Computed values

Cu3Au-type MnPt3 by BLYP (remark: without LO-TO splitting) → highest phonon wavenumber at q = 0 (without LO–TO splitting) 169 cm^-1
alpha-lithium nitride, under biaxial strain of +1.5% in the (10-10) plane by PBEsol (remark: without LO-TO splitting) → highest phonon wavenumber at q = 0 (without LO–TO splitting) 639 cm^-1
MgCdSSe in Pmm2, under biaxial strain of -1% in the (001) plane by PBEsol (remark: without LO-TO splitting) → highest phonon wavenumber at q = 0 (without LO–TO splitting) 333 cm^-1
Al3In in Pm-3m, under biaxial strain of -1.5% in the (111) plane by PBE (remark: without LO-TO splitting) → highest phonon wavenumber at q = 0 (without LO–TO splitting) 248 cm^-1
Ga3AlAs4 in Amm2, under 2 GPa by PET-OMat-S (machine-learned potential) (remark: without LO-TO splitting) → highest phonon wavenumber at q = 0 (without LO–TO splitting) 361 cm^-1
rock-salt tin monophosphide in Fm-3m, under uniaxial strain of -1.5% in the [001] direction by MACE-MPA-0 (machine-learned potential) (remark: without LO-TO splitting) → highest phonon wavenumber at q = 0 (without LO–TO splitting) 159 cm^-1
MgGeSi2N4 in I-4 by PET-OMat-S (machine-learned potential) (remark: without LO-TO splitting) → highest phonon wavenumber at q = 0 (without LO–TO splitting) 870 cm^-1
trigonal tellurium in P3221, under uniaxial strain of +0.8% in the [1-100] direction by r2SCAN+D3(BJ) (remark: without LO-TO splitting) → highest phonon wavenumber at q = 0 (without LO–TO splitting) 138 cm^-1; vs experiment: unstrained Te (crystalline tellurium, P3121): highest zone-centre phonon 142 cm⁻¹ (Raman scattering)
Cu2InGaO4 in P-3m1, +3.38% shear strain between [1-100] and [0001] by LDA (remark: without LO-TO splitting) → highest phonon wavenumber at q = 0 (without LO–TO splitting) 754 cm^-1
SiO2 in P212121 by PBEsol (remark: without LO-TO splitting) → highest phonon wavenumber at q = 0 (without LO–TO splitting) 1184 cm^-1; vs experiment: SiO2 (rutile (stishovite), P42/mnm): highest zone-centre phonon 967 cm⁻¹ (Raman scattering)
In2PAs in P-4m2, under biaxial strain of +2% in the (110) plane by PBE (remark: without LO-TO splitting) → highest phonon wavenumber at q = 0 (without LO–TO splitting) 274 cm^-1
SnSiGe in Cm, under biaxial strain of +0.8% in the (100) plane by SevenNet-l3i5 (machine-learned potential) (remark: without LO-TO splitting) → highest phonon wavenumber at q = 0 (without LO–TO splitting) 347 cm^-1